Calculated properties

With r2SCAN, we obtain for HfTaB<sub>4</sub> in Immm a lattice constant a of 3.114 Å, a unit-cell parameter b of 5.386 Å, a unit cell dimension c of 6.765 Å, a mass density of 11.79 g/cm^3 and an average nearest-neighbour interatomic distance of 2.016 Å.

Calculations on MgZn<sub>2</sub>Se<sub>3</sub> in P3m1 with r2SCAN yield a lattice constant a of 4.065 Å, a unit cell dimension c of 9.998 Å, a mass density of 4.550 g/cm^3 and an average nearest-neighbour interatomic distance of 2.469 Å.

Calculations on orthorhombic copper metagermanate with r²SCAN+D3(BJ) (remark: not the ground state) yield a lattice constant a of 8.248 Å, a unit-cell parameter b of 2.937 Å, a unit cell dimension c of 4.845 Å, a mass density of 5.212 g/cm^3, an average nearest-neighbour interatomic distance of 1.788 Å and a minimum first-shell distance around Cu of 1.933 Å. As measured, it has a = 8.5, b = 2.93, c = 4.8 Å (diffraction, on the paper's own axes) and a density of 5.11 g/cm³.

With r2SCAN, we obtain for TiSnO<sub>4</sub> in I-4m2 (ε<sub>biax</sub> = +3% in the (001) plane) a lattice constant a of 3.977 Å, a unit cell dimension c of 9.858 Å, a mass density of 4.912 g/cm^3, an average nearest-neighbour interatomic distance of 1.999 Å, a minimum first-shell distance around Sn of 2.050 Å and a distance from tin to the furthest atom in its first coordination sphere of 2.081 Å.